First-principles data

* CaLa2PtGe2 [Cmcm]: a learned potential, on a structure that the potential relaxed and DFT didn't volume by a learned potential, on a structure that it relaxed and DFT didn't 25.43 Å³ per atom, formation energy by a learned potential, on a structure that it relaxed and DFT didn't -0.872 eV per atom, energy above rivals by a learned potential, on a structure that it relaxed and DFT didn't 77 meV per atom
* Ca2AgSi2 [Pmmn]: a learned potential, on a structure that the potential relaxed and DFT didn't volume by a learned potential, on a structure that it relaxed and DFT didn't 22.94 Å³ per atom, formation energy by a learned potential, on a structure that it relaxed and DFT didn't -0.317 eV per atom, energy above rivals by a learned potential, on a structure that it relaxed and DFT didn't 127 meV per atom
* LaPt3Se4 [Pm-3n]: a learned potential, on a structure that the potential relaxed and DFT didn't volume by a learned potential, on a structure that it relaxed and DFT didn't 21.26 Å³ per atom, formation energy by a learned potential, on a structure that it relaxed and DFT didn't -0.844 eV per atom, energy above rivals by a learned potential, on a structure that it relaxed and DFT didn't 96 meV per atom
* Cu10PtS12 [P-3m1]: a learned potential, on a structure that the potential relaxed and DFT didn't volume by a learned potential, on a structure that it relaxed and DFT didn't 17.23 Å³ per atom, formation energy by a learned potential, on a structure that it relaxed and DFT didn't -0.146 eV per atom, energy above rivals by a learned potential, on a structure that it relaxed and DFT didn't 126 meV per atom
* LaIr4B4 [P-1]: a learned potential, on a structure that the potential relaxed and DFT didn't volume by a learned potential, on a structure that it relaxed and DFT didn't 13.18 Å³ per atom, formation energy by a learned potential, on a structure that it relaxed and DFT didn't -0.538 eV per atom, energy above rivals by a learned potential, on a structure that it relaxed and DFT didn't 12 meV per atom [experiment: LaIr4B4 (P42/n): volume 12.99 Å³/atom (diffraction)]
* BaIrAl [P4/nmm]: a learned potential, on a structure that the potential relaxed and DFT didn't volume by a learned potential, on a structure that it relaxed and DFT didn't 24.56 Å³ per atom, formation energy by a learned potential, on a structure that it relaxed and DFT didn't -0.514 eV per atom, energy above rivals by a learned potential, on a structure that it relaxed and DFT didn't 150 meV per atom
* BaRhGe [Pnma]: a learned potential, on a structure that the potential relaxed and DFT didn't volume by a learned potential, on a structure that it relaxed and DFT didn't 26.52 Å³ per atom, formation energy by a learned potential, on a structure that it relaxed and DFT didn't -0.571 eV per atom, energy above rivals by a learned potential, on a structure that it relaxed and DFT didn't 133 meV per atom
* ZrMo6Se8 [R-3]: a learned potential, on a structure that the potential relaxed and DFT didn't volume by a learned potential, on a structure that it relaxed and DFT didn't 19.06 Å³ per atom, formation energy by a learned potential, on a structure that it relaxed and DFT didn't -0.681 eV per atom, energy above rivals by a learned potential, on a structure that it relaxed and DFT didn't 71 meV per atom
* WB9 [R3m]: a learned potential, on a structure that the potential relaxed and DFT didn't volume by a learned potential, on a structure that it relaxed and DFT didn't 7.41 Å³ per atom, formation energy by a learned potential, on a structure that it relaxed and DFT didn't 0.139 eV per atom, energy above rivals by a learned potential, on a structure that it relaxed and DFT didn't 237 meV per atom
* Ba2Mn2O5 [Pbam]: a learned potential, on a structure that the potential relaxed and DFT didn't volume by a learned potential, on a structure that it relaxed and DFT didn't 13.89 Å³ per atom, formation energy by a learned potential, on a structure that it relaxed and DFT didn't -2.568 eV per atom, energy above rivals by a learned potential, on a structure that it relaxed and DFT didn't 8 meV per atom
* BiCuTe2 [I-42d]: a learned potential, on a structure that the potential relaxed and DFT didn't volume by a learned potential, on a structure that it relaxed and DFT didn't 33.32 Å³ per atom, formation energy by a learned potential, on a structure that it relaxed and DFT didn't -0.001 eV per atom, energy above rivals by a learned potential, on a structure that it relaxed and DFT didn't 157 meV per atom [experiment: BiCuTe2 (phase not stated): formation enthalpy -61.3 kJ/mol (298 K, EMF)]
* CaMgNi [P-62m]: a learned potential, on a structure that the potential relaxed and DFT didn't volume by a learned potential, on a structure that it relaxed and DFT didn't 21.15 Å³ per atom, formation energy by a learned potential, on a structure that it relaxed and DFT didn't -0.094 eV per atom, energy above rivals by a learned potential, on a structure that it relaxed and DFT didn't 35 meV per atom
* Nb5CuSn3 [P63/mcm]: a learned potential, on a structure that the potential relaxed and DFT didn't volume by a learned potential, on a structure that it relaxed and DFT didn't 18.01 Å³ per atom, formation energy by a learned potential, on a structure that it relaxed and DFT didn't -0.233 eV per atom, energy above rivals by a learned potential, on a structure that it relaxed and DFT didn't 1 meV per atom
* Tl2MoO6 [Fmm2]: a learned potential, on a structure that the potential relaxed and DFT didn't volume by a learned potential, on a structure that it relaxed and DFT didn't 15.42 Å³ per atom, formation energy by a learned potential, on a structure that it relaxed and DFT didn't -1.207 eV per atom, energy above rivals by a learned potential, on a structure that it relaxed and DFT didn't 120 meV per atom